Simulation summary

In2NAs [P-4m2, #115] was studied in GGA-PBEsol, where its volume equals 21.1 Å³ per atom.
Measurements on unstrained MgAl2C2 (P-3m1) find a volume of 11.49 Å³/atom (298 K, diffraction). Within PET-OMat-S (machine-learned potential), T2-MgAl2C2 ((11-20)-plane biaxial strain: -1.6%) is found to have a volume of 11.2 Å³ per atom.
As measured, unstrained Pt2Si (I4/mmm) has a volume of 15.49 Å³/atom (diffraction). alpha-Pt2Si ((001)-plane biaxial strain: -3%) was studied in PET-MAD-S 1.6 (machine-learned potential), where its volume equals 15.4 Å³ per atom.
Measurements on SiO2 (P3221) at ambient pressure find a volume of 12.55 Å³/atom (diffraction). β-cristobalite SiO2 [I-42d, #122] (pressurized to 8 GPa) was studied in PET-OMat-S (machine-learned potential), where its volume equals 12.2 Å³ per atom.